Calculated properties

r2SCAN+D4 gives InCsCl3 (space group I4/m) a volume of 31.9 Å³/atom.

BLYP gives perovskite neodymium scandium oxide a volume of 13.6 Å³/atom. In the lab, it shows a volume of 12.91 Å³/atom (diffraction).

RPBE predicts that orthorhombic dicalcium germanide has a volume of 29.4 Å³/atom. Measurements on Ca2Ge (P63mc) find a volume of 31.39 Å³/atom (diffraction).

BEEF-vdW gives Ta5Ge3 (space group I4/mcm) a volume of 16.8 Å³/atom.

PBEsol predicts that cubic Laves phase yttrium dialuminide has a volume of 19.8 Å³/atom.

LDA predicts that KClO4 (perchlorate of potash) (space group Pnma) has a volume of 13.5 Å³/atom. In experiments on it, the volume is 14.80 Å³/atom (120 K, diffraction).

optB88-vdW gives mixed-valence perovskite AuCsBr3 a volume of 34.1 Å³/atom.

RPBE gives CsSmGeSe4 (space group P212121) a volume of 35.6 Å³/atom. As measured, it has a volume of 31.04 Å³/atom (298 K, diffraction).

LAK predicts that Ni3Sn-type LaAl3 (space group P63/mmc) has a volume of 22.9 Å³/atom.

optB86b-vdW predicts that Sn2Rh (space group I4/mcm) has a volume of 19.8 Å³/atom. When it is measured, the volume is 19.25 Å³/atom (diffraction).

PBE+U predicts that CsVO3 (cesium vanadium trioxide) (space group Pbcm) (remark: it relaxed far from the starting structure) has a volume of 23.0 Å³/atom. In the lab, it shows a volume of 19.11 Å³/atom (diffraction).

r2SCAN+D4 predicts that antifluorite diberyllium carbide has a volume of 6.7 Å³/atom. Measurements on it find a volume of 6.77 Å³/atom (diffraction).

HSEsol predicts that Ba3Ho2P4S16 (space group Pbcn) has a volume of 24.3 Å³/atom. In the lab, Ba3Ho2P4S16 (Pbcn) shows a volume of 24.58 Å³/atom (293 K, diffraction).

r2SCAN+rVV10 predicts that K4Nb2S11 (space group Pca21) has a volume of 25.5 Å³/atom. As measured, it has a volume of 25.87 Å³/atom (293 K, diffraction).

PBE predicts that ZnSO4·7H2O (space group P2_12_12_1) has a volume of 9.3 Å³/atom.

r2SCAN gives defect chalcopyrite mercury gallium sulfide (space group I-4) a volume of 22.9 Å³/atom. Experiment gives it a volume of 22.21 Å³/atom (diffraction).

revPBE+D3 gives In3Pd2 (space group P-3m1) a volume of 19.6 Å³/atom.

optB88-vdW predicts that Ga2Na2GeS6 (space group Fdd2) has a volume of 23.7 Å³/atom. In the lab, it shows a volume of 23.31 Å³/atom (293 K, diffraction).

LDA gives TlBiS2 (space group R-3m) a volume of 25.2 Å³/atom. When it is measured, the volume is 26.59 Å³/atom (295 K, diffraction).

vdW-DF3-opt2 predicts that trippkeite (copper(II) metaarsenite) has a volume of 14.9 Å³/atom. Experiment gives it a volume of 14.65 Å³/atom (diffraction).

rVV10 predicts that InBa2SbSe5 (space group Cmc2_1) has a volume of 31.1 Å³/atom. Experimentally, it has a volume of 29.56 Å³/atom (153 K, diffraction).

B3LYP predicts that AlN (aluminium nitride) has a volume of 10.5 Å³/atom. Measurements on it find a volume of 10.43 Å³/atom (diffraction).

PBE+D3 gives CaAlSiN3 (calcium aluminum silicon nitride) (space group Cc) a volume of 11.7 Å³/atom.

r2SCANh predicts that Pd(IO3)2 (palladium(II) iodate) (space group Pbca) has a volume of 15.1 Å³/atom. In experiments on it, the volume is 14.76 Å³/atom (293 K, diffraction).